Calculated properties

DFT-PBE gives FeSb2 (space group Pnnm) (remark: doubtful) a density of states N(E) averaged over approximately EF ± 0.2 eV of 0.529 states/eV per atom.
DFT-PBE gives TaSbS₅ (space group Pm) an E_form of -0.38 eV/atom.
PBE+U gives PbCr2Nb2O9 (space group Cmc21) a largest on-site spin moment of 2.980 μ_B.
In experiments on Fe3O4 (F-43m), the volume is 10.56 Å³/atom (diffraction). DFT-PBEsol gives iron(II,III) oxide (space group F4̄3m) a volume of 10.3 Å³/atom.
As measured, unstrained S (orthorhombic S8, Fddd) has a highest zone-centre phonon of 470 cm⁻¹ (powder, Raman). PET-OMat-S+D3(BJ) (machine-learned potential) gives sulfur (space group P3₁21) (+2.4% biaxial strain in the (11-20) plane, other dimensions held) (remark: without LO-TO splitting) a highest optical phonon frequency at Γ of 452 cm^-1.
DFT (r2SCAN) predicts that corundum vanadium sesquioxide (space group R3̄c) has a magnetization M of 0.51 μB per atom.
In the lab, Fe (Fm-3m) shows a Young's modulus of 120 GPa (austenite (fcc), 1185 K, dynamic technique) and a C11 of 154 GPa (γ (fcc), single crystal, 1428 K, adiabatic, approximate). In the lab, Fe (α bcc, Im-3m) shows a shear modulus of 82 GPa. DFT-PBE gives fcc Fe (space group Fm-3m) (remark: not the ground state) a density of states N(E) averaged over approximately EF ± 0.2 eV of 1.484 states/eV per atom, a mean magnitude of the group velocity on the Fermi surface of 3.757 10⁵ m/s, a spin polarisation of the electronic states near the Fermi level of 12.65 %, a GH of 140.6 GPa, a Young's modulus (Voigt–Reuss–Hill average) of 346.2 GPa and a C11 of 340.8 GPa.
Measurements on CoPd3 (alloy, Fm-3m) find an ordered moment of 2 μB (for Co, neutron diffuse scattering). DFT-PBE predicts that CoPd3 (space group Pm-3m) has a density of states N(E) averaged over approximately EF ± 0.2 eV of 1.516 states/eV per atom, a mean magnitude of the group velocity on the Fermi surface of 2.545 10⁵ m/s, a spin polarisation of the electronic states near the Fermi level of -64.77 % and a largest on-site spin moment of 1.999 μ_B.
rev-vdW-DF2 gives Al₂B₂N₃P (space group Pmm2) an E_form of -0.24 eV/atom.
DFT-PBEsol gives CsSbP2O8 (space group P-3) (+0.8% uniaxial strain along [0001]) a softest optical mode frequency at q = 0 (negative if unstable) of 51.34 cm^-1, an orientationally averaged electronic relative permittivity εr,∞ of 2.814, a static refractive index n(0) averaged over directions of 1.677 and an optical anisotropy Δn (ne − no) of 0.003.
PBE+D3 predicts that Al2AsSb (space group P-4m2) (on the lattice of Ga2AsSb) has a calculated minimum direct energy gap of 0.692 eV.
DFT-PBE gives ZrTaCN (space group R3m) (+3% biaxial strain in the (0001) plane) a density of states N(E) averaged over approximately EF ± 0.2 eV of 0.331 states/eV per atom, a mean magnitude of the group velocity on the Fermi surface of 7.116 10⁵ m/s, a strain energy of 32.23 meV atom⁻¹ and an average in-plane stress (tensile positive) of 14.27 GPa.